Computed values

[LDA+U] ordered Zn0.5Cd0.5CuF4 in I422, No. 97: largest local magnetic moment (spin contribution) = 0.771 Bohr magnetons
[GGA-PBEsol] GeTiO4 in F-43m, No. 216, neutral V_Ti, 24-atom cell (remark: doubtful): largest local magnetic moment (spin contribution) = 0.724 Bohr magnetons
[GGA-PBEsol] rutile manganese(II) fluoride in P4_2/mnm, No. 136: largest local magnetic moment (spin contribution) = 4.101 Bohr magnetons [observed: ordered moment 5 μB (rutile, for Mn)]
[LDA+U] O'3-sodium nickel oxide(100) in C2/m, No. 12, 10.0 Å film: largest local magnetic moment (spin contribution) = 1.077 Bohr magnetons
[GGA-PBEsol] Rh3AgCu4 in P3m1, No. 156, Mn_Cu (next to 6 Cu and 6 Rh), 25% Mn (remark: doubtful): largest local magnetic moment (spin contribution) = 0.001 Bohr magnetons
[r²SCAN] NiNbO4 in P2/c, (010) surface, 10.9 Å film: largest local magnetic moment (spin contribution) = 1.575 Bohr magnetons
[HSE] CaMn2Si4O12 in C2: largest local magnetic moment (spin contribution) = 3.332 Bohr magnetons
[GGA-PBE] Cu2FeGeS4 in Fmm2, No. 42: largest local magnetic moment (spin contribution) = 3.010 Bohr magnetons [observed: Cu2FeGeS4 (I-42m): ordered moment 3.5 μB (for Fe, give or take 0.3, at 4.2 K, by neutron diffraction, on a powder)]
[LDA] calcium manganite(100) in Pnma, No. 62, 5.3 Å film (remark: not the ground state): largest local magnetic moment (spin contribution) = 2.535 Bohr magnetons
[r2SCAN+D3(BJ)] NiGa2S4 in P-3m1, sheet, 1 layer (remark: not the ground state): largest local magnetic moment (spin contribution) = 1.386 Bohr magnetons
[LDA] NiClI in R3m, No. 160, sheet, 2 layers: largest local magnetic moment (spin contribution) = 1.179 Bohr magnetons
[HSE] HfVS4 in C2/m: largest local magnetic moment (spin contribution) = 1.004 Bohr magnetons
[rev-vdW-DF2] FeNiCl4 in C2/m: largest local magnetic moment (spin contribution) = 3.543 Bohr magnetons
[GGA-PBEsol] SbFeSe3 in R3, No. 146: largest local magnetic moment (spin contribution) = 2.680 Bohr magnetons
[PBEsol+U] ZrVS4 in Pc, No. 7: largest local magnetic moment (spin contribution) = 1.563 Bohr magnetons
[LDA] rhombohedral chromium(III) chloride, sheet, 2 layers: largest local magnetic moment (spin contribution) = 2.635 Bohr magnetons, hole effective mass (harmonic mean over directions) = 2.707 m0